DFT results

- KVO3 in C2/c: HSE06 computed minimum direct energy gap 4.31 eV; vs measured: KVO3 (Pbcm): band gap = 3.1 eV (powder, 295 K, diffuse reflectance)
- UBr₃Cl in Imm2, no. 44: r²SCAN+rVV10 heat of formation -1.75 eV/atom; vs measured: UBr3Cl (phase not stated): formation enthalpy = -852.3 kJ/mol (single crystal, 298.15 K, solution calorimetry)
- WMoF₆ in P4/mmm, no. 123, transition: Néel: r²SCAN+U fit to orders mean-field Néel temperature T_N from energy mapping 410 K, Weiss temperature θ from a fit to spin-configuration energies -404 K, width of the magnon spectrum from mapping the energies of magnetic orders onto a spin model 80 meV, magnon speed from a fit to the energies of magnetic configurations 25.1 km s⁻¹
- NaLiF₂ in R3̄m, no. 166: r2SCAN heat of formation -3.04 eV/atom
- U₂ON in Fm3̄m, no. 225, NM calculation: r2SCAN average volume per atom 13.3 Å³ per atom
- Sc₃Ni₂CuGa₃ in P6̄2m, no. 189, NM calculation: r2SCAN heat of formation -0.63 eV/atom
- TiV₂Ni₇ in C2/m, no. 12: r2SCAN heat of formation -0.27 eV/atom
- CsLi4Cl5 in P-4m2: r²SCAN+rVV10 computed bandgap energy 6.13 eV
- BeAs₂O₆ in I4̄2m, no. 121: r2SCAN net spin moment 0.00 μB per atom
- Ag2SeS4 in C2: PBE heat of formation 0.04 eV/atom
- CsK₄Br₅ in I4/m, no. 87: r²SCAN+rVV10 heat of formation -1.97 eV/atom
- TlRuO₄ in C2/c, no. 15: r2SCAN net spin moment 0.00 μB per atom
- K₃W₄O₁₂ in P4/mmm, no. 123: r2SCAN computed bandgap energy 0.00 eV
- Ca₃Mn₄Si₄ in I4/mmm, no. 139, double counting: fixed, kelvin: 600: PBEsol+DMFT at 600 K with a fixed double counting share of the density of states projected onto magnetic ions at the poorer gap edge in dynamical mean-field theory (0 if there is no gap or a wide band sets it) 0.0 %
- Sr2Ca2Mn3O9 in Imm2: r2SCAN net spin moment 0.00 μB per atom
- TlBS₃ in P2₁/c, no. 14: r2SCAN theoretical density 4.69 g/cc, energy above the lowest-energy combination of other phases 8 meV/atom, cohesive energy per atom 3.88 eV/atom